First-principles data

| crystal | space group | case | method | remark | result | experimental value |
|---|---|---|---|---|---|---|
| Y4ZnAs4O | P-43m | - | SevenNet-0 (machine-learned potential) | - | bulk modulus 60 GPa | - |
| cesium hexafluorostannate(IV) | P-3m1, No. 164 | - | CHGNet 0.3.0 (machine-learned potential) | - | bulk modulus 20 GPa | - |
| face-centered cubic palladium | - | - | GFN1-xTB (tight binding) | - | shear modulus (Hill average) 8.47 GPa; Young's modulus (Hill average) 24.93 GPa; elastic constant C11 151.0 GPa; elastic constant C12 148.4 GPa; elastic constant C44 22.52 GPa; Poisson's ratio (Hill average) 0.472 | shear modulus 48.1 GPa (293 K), Young's modulus 113 GPa (polycrystal, 291 K, cast, static or longitudinal vibrations), C11 227.1 GPa (cubic, single crystal), C12 177.1 GPa (single crystal, 293 K, ultrasonic), C44 72 GPa (fcc, 300 K), Poisson's ratio 0.39 (296 K, annealed) |
| ordered ScTa0.5Nb0.5O4 | C2, No. 5 | - | PBEsol | - | volume 10.9 Å³ per atom | - |
| In2BP2As | P3m1 | - | MACE-MPA-0 (machine-learned potential) | - | elastic constant C11 60.46 GPa; elastic constant C12 74.53 GPa; elastic constant C13 52.83 GPa; elastic constant C33 145.3 GPa; elastic constant C44 15.65 GPa | - |
| ordered Ba0.5Sr0.5Hf0.5Zr0.5O3 | P42/mmc, No. 131 | - | PBEsol | - | energy relative to the F-43m order 0.220 meV/atom | - |
| ZrHfNbN3 | Imm2 | - | rSCAN | doubtful: it includes the strain energy of another functional's geometry | formation energy -1.72 eV per atom | - |
| ordered WSe1.75Te0.25 | Cm, No. 8 | ε_biax = +2.4% in the (100) plane | PBE+D3(BJ) | - | volume 21.2 Å³ per atom | - |
| C2Ge2Si3Zr | P3m1, No. 156 | pressure: 15 GPa | PBEsol | - | density of states within about 0.2 eV of the Fermi level 0.308 states/eV per atom | - |
| Cu2GeTe4Zn | I-42m, No. 121 | ε_biax = +0.5% in the (001) plane | PBEsol | - | volume 26.7 Å³ per atom | - |
| lithium bismuthate | R-3c, No. 167 | - | WC | - | calculated smallest direct gap 0.608 eV | LiBiO3 (Pccn): optical gap 1.7 eV (diffuse reflectance) |
| Al4CuRu | P4/mmm, No. 123 | - | MACE-MPA-0 (machine-learned potential) | - | elastic constant C44 53.58 GPa; Poisson's ratio (Hill average) 0.270; longitudinal speed of sound in a polycrystal 6.688 km/s; transverse speed of sound in a polycrystal 3.755 km/s; elastic Debye temperature 487.7 K | - |
| ordered AuAl1.25Ga0.75 | P-42m, No. 111 | ordered P-42m structure with 58% unlike-atom pairs | MACE-MPA-0 (machine-learned potential) | - | lowest optical phonon at the zone centre (negative if imaginary) 63.76 cm⁻¹ | - |
| ordered Sn0.5Si0.5O2 | Cmmm, No. 65 | ε_biax = +3% in the (010) plane | MACE-MPA-0 (machine-learned potential) | - | energy relative to the unstrained cell 36.03 meV/atom; mean in-plane stress, positive in tension 17.51 GPa | - |
| scandium(III) nitride | P63/mmc, No. 194 | - | PBE | doubtful | shear modulus (Hill average) 120.5 GPa; Young's modulus (Hill average) 297.1 GPa; Poisson's ratio (Hill average) 0.233; longitudinal speed of sound in a polycrystal 9.173 km/s; transverse speed of sound in a polycrystal 5.415 km/s; elastic Debye temperature 782.2 K | ScN (Fm-3m): Debye temperature 721 K |
| trigonal Te | P3121 | - | PBE+D3(BJ) | without LO-TO splitting | highest zone-center phonon 127 cm⁻¹ | highest zone-centre phonon 141 cm⁻¹ (Raman at room temperature) |